## A15 V<sub>3</sub>Ga
HSE12s results
computed E<sub>gap</sub>: 0.00 eV
measured: band gap = 0 eV (β, Cr3Si type, a metal, no gap)

## Pb<sub>2</sub>CuS<sub>3</sub> (space group Immm)
SevenNet-l3i5 (machine-learned potential) results
V/N: 23.6 A^3/atom

## Sn<sub>5</sub>Ge<sub>4</sub>C<sub>3</sub> (space group Cm)
PET-OMat-S (machine-learned potential) results
remark: without LO-TO splitting
highest Γ-point phonon frequency: 995 1/cm

## Sr<sub>2</sub>MnO<sub>2</sub>Cl<sub>2</sub> (space group I4/mmm), [001] axis strained uniaxially by +0.8%
DFT (PBEsol) results
remark: without LO-TO splitting
highest Γ-point phonon frequency: 512 1/cm

## Cu<sub>2</sub>TlAlS<sub>4</sub> (space group I-42m)
DFT (PBEsol) results
wavenumber of the lowest-lying optical phonon at the Brillouin zone centre (negative if imaginary): 59.69 1/cm

## ordered AlP<sub>0.5</sub>As<sub>0.5</sub> (space group C2/m), same cell size and shape as Ga<sub>2</sub>PAs
DFT-LDA results
computed E<sub>gap</sub>: 0.32 eV

## ZnN<sub>6</sub> (space group P2<sub>1</sub>/c), [010] axis strained uniaxially by +1.5%
r²SCAN+D3(BJ) results
V/N: 13.5 A^3/atom

## HfZrVN<sub>2</sub> (space group R3m), same cell size and shape as HfZrNbN<sub>2</sub>
r2SCAN meta-GGA results
average nearest-neighbor distance: 2.211 Å
average of the 3 shortest interatomic distances from the V site: 2.113 Å

## Na<sub>2</sub>ScInCl<sub>6</sub> (space group R3), same cell size and shape as Na<sub>2</sub>ScInBr<sub>6</sub>
B3PW91 results
computed E<sub>gap</sub>: 4.79 eV

## IrPtAg<sub>2</sub>Cu<sub>6</sub> (space group Pm)
DFT-LDA results
V/N: 12.8 A^3/atom

## SrO<sub>2</sub> (space group Immm), [100] axis strained uniaxially by -2%
DFT-LDA results
strain-induced change in total energy: 1.630 meV per atom
stress along the uniaxial loading direction (positive for tension): -1.776 GPa

## ordered Mg<sub>0.5</sub>Zn<sub>1.5</sub>SiO<sub>4</sub> (space group Cm)
HSE06 hybrid DFT results
ω<sub>max</sub>(Γ) of the simulation cell: 854.4 1/cm

## AgAlTe2 (space group Pmn21), +1.6% biaxial strain in the (100) plane
r2SCAN meta-GGA results
strain-induced change in total energy: 3.424 meV per atom
mean biaxial stress (tension positive): 1.103 GPa

## hcp Ru (space group P63/mmc), -2% uniaxial strain along [1-100]
r2SCAN meta-GGA results
remark: doubtful: the k-mesh, or the interpolation on it, may be too coarse
wavenumber of the lowest-lying optical phonon at the Brillouin zone centre (negative if imaginary): 193.9 1/cm

## Ta3Ru4Al (space group Cmmm)
SevenNet-0 (machine-learned potential) results
B<sub>0</sub>: 238 GPa

## ZrSnS4 (space group P3m1), 1 + 1 superlattice
r²SCAN+D3(BJ) results
ω<sub>max</sub>(Γ) of the simulation cell: 360.9 1/cm

## Co<sub>5</sub>Ir (space group C2/m)
DFT (PBEsol) results
N(E) within ~0.2 eV of E<sub>F</sub>: 1.314 states/eV per atom
spin polarization near the Fermi level: -40.96 %
G<sub>H</sub>: 125.2 GPa
VRH Young's modulus: 320.9 GPa
maximum local spin moment: 1.676 μ_B
Voigt-Reuss-Hill Poisson ratio ν<sub>VRH</sub>: 0.281

## Ca<sub>3</sub>MoO<sub>6</sub> (space group C2/m)
HSE06 hybrid DFT results
crystal density: 3.969 g/cm3
average nearest-neighbor distance: 2.030 Å
lattice constant a: 9.706 Å
length of lattice vector b: 5.712 Å
lattice constant c: 5.653 Å
angle β between the conventional lattice vectors a and c: 123.5 deg

## BaPbBO<sub>3</sub>Br (space group P3)
DFT (PBEsol) results
relative permittivity ε<sub>r</sub> (electronic contribution, averaged over directions): 3.473
static refractive index n(0) averaged over directions: 1.864
optical anisotropy Δn (n<sub>e</sub> − n<sub>o</sub>): -0.023

## NbPd4 (space group I4/m)
HSE06 hybrid DFT results
B<sub>0</sub>: 202 GPa

## ordered Ga<sub>0.2</sub>Al<sub>0.8</sub>N (space group Imm2)
mBEEF results
remark: doubtful
electron band mass: 0.38 m₀

## MgZr<sub>2</sub>C (space group R-3m)
HSEsol results
computed E<sub>gap</sub>: 0.00 eV

## GaAl3BP5 (space group R3m), -2% biaxial strain in the (0001) plane
r2SCAN meta-GGA results
remark: without LO-TO splitting
highest Γ-point phonon frequency: 726 1/cm

## La<sub>4</sub>Lu<sub>3</sub>ScO<sub>12</sub> (space group P-1)
DFT (PBEsol) results
V/N: 14.1 A^3/atom

## Na2Ga2OSe3 (space group C2), +1% uniaxial strain along [010], other dimensions held
HSE06 hybrid DFT results
computed minimum vertical band gap: 2.982 eV

## Pb<sub>3</sub>Cd<sub>2</sub>SeTe<sub>4</sub> (space group R-3m)
MACE-MPA-0 (machine-learned potential) results
V/N: 31.6 A^3/atom

## AgMgVSO<sub>3</sub> (space group P1)
r²SCANh results
V/N: 17.6 A^3/atom

## BaLaCu<sub>2</sub>Ge<sub>2</sub> (space group P-3m1)
HSE06 hybrid DFT results
N(E) within ~0.2 eV of E<sub>F</sub>: 0.363 states/eV per atom

## MgZnSe2 (space group Pna21)
revPBE0 results
G<sub>H</sub>: 21.39 GPa
VRH Young's modulus: 56.53 GPa
ω<sub>max</sub>(Γ) of the simulation cell: 291.5 1/cm
Voigt-Reuss-Hill Poisson ratio ν<sub>VRH</sub>: 0.321
longitudinal wave speed c<sub>L</sub> in a polycrystal: 4.462 km/s
S-wave velocity of the polycrystalline material: 2.291 km/s

## MgLu<sub>3</sub>O (space group Pm-3m), same cell size and shape as MgLa<sub>3</sub>O
LAK results
N(E) within ~0.2 eV of E<sub>F</sub>: 0.712 states/eV per atom

## 8H-ZnS, at 6 GPa
Stillinger-Weber (force field) results
V/N: 18.8 A^3/atom
measured: ZnS (8-layer polytype, P63mc) at ambient pressure: volume = 19.71 Å³/atom (diffraction)

## Al<sub>2</sub>BP<sub>2</sub>As (space group I-4m2), (001) biaxial strain, ε = -0.8%
DSH results
computed E<sub>gap</sub>: 1.55 eV